First-principles data

| Compound | Space group | System | Functional | Remark | Result | experimental value |
|---|---|---|---|---|---|---|
| W5Ta4 | I4/mmm | - | EAM (force field) | - | mean atomic volume 16.7 Å3/atom | - |
| Ge5S2Se2Te | R3m | - | r²SCAN | - | directional harmonic mean hole mass ⟨1/mh*⟩⁻¹ 0.460 mₑ | - |
| BaHo2PdO5 | P4/mbm | - | r²SCAN | - | mean atomic volume 13.8 Å3/atom | volume = 13.84 Å³/atom (diffraction) |
| LiAlO2 | R3m | - | HSE | - | calculated bandgap energy 3.75 eV | - |
| HfSn2S4Se2 | C2/m | 2D form, 1L nanosheet | r2SCAN+D3(BJ) | - | formation energy -0.82 eV per atom | - |
| CaPt2Zn | C2/m | - | HSE | - | density of electronic states g(E) within roughly 0.4 eV on either side of the Fermi level 0.278 states/eV per atom | - |
| LaPt4Zn6 | P-6m2 | Mg_{Zn} (11-fold site), 1 out of 18 | HSE | - | density of electronic states g(E) within roughly 0.4 eV on either side of the Fermi level 0.307 states/eV per atom | - |
| Ba3In4Ge2 | C2/m | V_{In}^0 (next to 1 Ge and 2 In), supercell size: 27 atoms, reference: pure elements | MACE-MPA-0 (machine-learned potential) | - | energy of formation 0.88 eV | - |
| ZrIBr2 | Amm2 | Se_{I}, 1 out of 8 | PET-OMAD-S+D3(BJ) (machine-learned potential) | - | energy of substitution 0.25 eV | - |
| Y2RhSi3 | P6_3/mmc | Ta_{Y} (next to 12 Si), 1 out of 8 | optB88-vdW | doubtful: it includes the strain energy of another functional's geometry | energy of substitution 2.75 eV | - |
| V7Si | I4/mmm | (100) surface, 4.2 Å film | HSE | doubtful: it includes the strain energy of another functional's geometry | surface energy γ 2.53 J/m² | - |
| TaSn3S8 | P2/m | Se_{S} (site 1 of 4), 1 out of 16 | r²SCAN | - | density of electronic states g(E) within roughly 0.4 eV on either side of the Fermi level 0.165 states/eV per atom | - |
| PdNi2Sn4 | C2/m | - | r²SCAN | - | formation energy -0.26 eV per atom | - |
| digallium pentatelluride | I4/m | Ti_{Te} (4-fold site), 1 out of 40 | HSE | - | lattice constant a 8.123 angstrom; unit-cell edge length c 6.919 angstrom; doped-site bond distance d_avg, averaged over the 4 nearest neighbours 2.910 angstrom; relative change in mean atomic volume 0.099 % | - |
| Ti5WZn2 | I4/mmm | - | PET-MAD-S 1.6 (machine-learned potential) | - | incompressibility 122 GPa | - |
| Mg2OS | I-42d | - | MACE-MPA-0+D3(BJ) (machine-learned potential) | - | mean atomic volume 16.4 Å3/atom | - |
| PdNi (001) | C2/m | 8.6 Å slab | GGA-PBEsol | - | average nearest-neighbor distance ⟨dNN⟩ 2.494 angstrom; vertical distance between the film's topmost and bottommost nuclei 7.137 angstrom; smallest interatomic separation 2.456 angstrom | - |
| Rh3Ga5 | P-1 | Ge_{Ga} (site 3 of 5), 1 out of 20 | r2SCAN+SOC | doubtful: it includes the strain energy of another functional's geometry | energy of substitution 0.50 eV | - |
| Sn5HgSe6 | C2/m | - | HSE | doubtful: it includes the strain energy of another functional's geometry | formation energy -0.34 eV per atom | - |
| Ag2InGaTe4 | I-42m | - | HSE | - | calculated bandgap energy 0.61 eV | AgGa0.5In0.5Te2 (alloy, I-42d): band gap = 1.12 eV (film, 295 K, optical absorption edge) |
| Sr2AuAl | R3m | - | HSE | doubtful | mean magnitude of the group velocity on the Fermi surface 4.339 10⁵ m/s | - |
| Sn3GeO5 | P2_1 | V_{O}^0 (site 2 of 5), supercell of 36 atoms | HSE | - | calculated widest DOS gap near the Fermi level EF 2.116 eV; calculated E_gap (HOMO-LUMO) 2.116 eV | - |
| Ti5P3 | P6_3/mcm | Ti_{P}^0, supercell of 32 atoms | r²SCAN | - | mean radial shift ⟨Δr⟩ of the defect's first neighbours (negative if inward) 0.007 angstrom; largest host-atom relaxation distance 0.249 angstrom | - |
| Mg3ZnAl3Ge2 | P31m | Mg_{i}^0, supercell size: 27 atoms, reference: pure elements | r2SCAN+SOC | doubtful: it includes the strain energy of another functional's geometry | energy of formation 3.12 eV | - |